DFT results

Compound & Space group & System & Functional & Remark & Result & observed \\
\hline
TaNb2Hg6In3 & Cmmm & - & LDA & doubtful: it includes the strain energy of another functional's geometry & E_f 0.2 eV/atom & - \\
tetragonal silver manganese lead telluride (Ag2MnPbTe4) & I-42m & - & SevenNet-l3i5 (machine-learned potential) & - & K_0 32 GPa & - \\
monoclinic lanthanum iron aluminum carbide (La2Fe2Al2C) & C2/m & +1.6% biaxial strain in the (001) plane & SevenNet-l3i5 (machine-learned potential) & - & ΔE vs. the undeformed cell 4.561 meV/atom; mean in-plane stress (negative in compression) 2.440 GPa & - \\
triclinic Ga4Se3S5 & P1 & -1.2% biaxial strain in the (001) plane & mBJ & - & calculated E_g 1.8 eV & - \\
monoclinic AuNaRb3ICl2 & Pm & +0.75% shear strain between [100] and [010] & HSE06 & - & calculated E_g 3.5 eV & - \\
trigonal Ag-Zn compound Ag2Zn3 & P-3m1 & - & SOGGA & - & electronic density of states near the Fermi level (within about 0.2 eV) 0.346 states/eV per atom & - \\
B4P3Sb & P3m1 & -0.5% uniaxial strain along [1-100] & HSE06 & - & calculated minimum direct energy gap 1.948 eV & - \\
In2Al2N3As & Cm & - & r2SCAN & - & ⟨d⟩ from the As site to its 4 NNs 2.377 Å & - \\
HfPdAgAl & F-43m & - & HSE06 & - & E_f -0.5 eV/atom & - \\
L10 iron platinum & - & +3% uniaxial strain along [100], other dimensions held & r2SCAN & - & electronic density of states near the Fermi level (within about 0.2 eV) 0.659 states/eV per atom; mean Fermi velocity ⟨v_F⟩ 5.002 10⁵ m/s; spin polarization near E_F -59.72 %; largest atomic spin magnetic moment 3.338 Bohr magnetons; ΔE vs. the undeformed cell 14.36 meV/atom; uniaxial stress (tension positive) 9.891 GPa & FePt (P4/mmm): ordered moment 2.8 μB (for Fe, by neutron diffraction, on a bulk sample) \\
cubic sodium rubidium potassium antimonide (NaRbKSb) & F-43m & - & PBEsol+SOC & - & calculated E_g 0.0 eV & - \\
rhombohedral Ba-Pd-Li compound BaPdLi2 & R-3m & - & LDA & without LO-TO splitting & top zone-centre optical mode 426 cm^-1 & - \\
orthorhombic zirconium vanadium carbide (ZrVC) & Cmmm & - & r2SCAN & - & volume per atom 14 Å^3/atom & - \\
trigonal Ti3S3Se2Te & P3m1 & on the lattice of Mo3S3Se2Te & TASK & - & electronic density of states near the Fermi level (within about 0.2 eV) 0.498 states/eV per atom & - \\
orthorhombic Mo-Ni-Ga compound MoNiGa & Imma & - & PBEsol & - & electron-phonon resistivity at 300 K 32 μΩ-cm & - \\
tetragonal strontium rhodium cobalt arsenide (SrRhCoAs2) & I-4m2 & - & r2SCAN & - & volume per atom 19 Å^3/atom & - \\
Mn2IrGe & P4/mmm & - & PBEsol & - & single-crystal elastic constant C12 198.7 GPa; single-crystal elastic constant C13 161.6 GPa; single-crystal elastic constant C33 349.2 GPa; single-crystal elastic constant C44 125.0 GPa; largest atomic spin magnetic moment 2.454 Bohr magnetons; Poisson's ratio from the Hill-averaged bulk and shear moduli 0.303 & - \\
rhombohedral K3Rb3TeS2Se3 & R3 & -0.75% uniaxial strain along [1-100] & PBEsol & - & volume per atom 35 Å^3/atom & - \\
Ta2WMoN4 & Pmm2 & - & PBEsol & - & E_f -0.9 eV/atom & - \\
orthorhombic FeSeS & Pmn2_1 & - & PET-OMat-S (machine-learned potential) & - & K_0 133 GPa & - \\
orthorhombic SnGaZn2Cd4La2 & C222 & - & LAK & - & electronic density of states near the Fermi level (within about 0.2 eV) 0.327 states/eV per atom & - \\
monoclinic calcium tantalum niobium nitride (Ca4TaNbN6) & C2 & - & HISS & - & speed of sound (shear waves, polycrystal) 3.583 km s⁻¹; Debye temperature derived from elastic moduli 481.3 K & - \\
tetragonal Fe2Ba2OSe2F2 & I4/mmm & - & r2SCAN & - & electronic density of states near the Fermi level (within about 0.2 eV) 0.235 states/eV per atom; spin polarization near E_F -99.98 %; largest atomic spin magnetic moment 3.468 Bohr magnetons & - \\
orthorhombic cadmium zinc telluride (CdZnTe2) & Pmm2 & +2% biaxial strain in the (001) plane & PET-OMat-S (machine-learned potential) & - & volume per atom 33 Å^3/atom & - \\
trigonal PtHf2S4Se2 & P3m1 & - & rev-vdW-DF2 & - & E_f -1.3 eV/atom & - \\
Ag2CuAuGa8 & I4/mmm & - & rev-vdW-DF2 & - & volume per atom 19 Å^3/atom & - \\
orthorhombic Ta-Rh compound Ta5Rh & Cmmm & - & PBEsol & without LO-TO splitting & top zone-centre optical mode 193 cm^-1 & - \\
LaCdSi & P63/mmc & - & PBEsol & without LO-TO splitting & top zone-centre optical mode 306 cm^-1 & - \\
triclinic Zr2SnSe3S3 & P1 & - & mBJ & - & calculated E_g 0.6 eV & - \\
rhombohedral CuGeSbTe & R3m & - & PBEsol & without LO-TO splitting & top zone-centre optical mode 232 cm^-1 & - \\
PtRh & R-3m & - & r2SCAN & - & cell length a 2.742 Å; cell length c 13.38 Å; ρ 17.05 g cm⁻³; mean distance to the closest neighbouring atom 2.734 Å; average distance d_avg from Pt to the 12 nearest atoms 2.738 Å & - \\
tetragonal PtNaPS4 & I4/mcm & - & r2SCAN & - & minimum optical phonon frequency ω_min at the Γ point (imaginary modes negative) 56.90 cm^-1; orientationally averaged electronic relative permittivity ε_r,∞ 4.949; directionally averaged long-wavelength refractive index 2.225 & - \\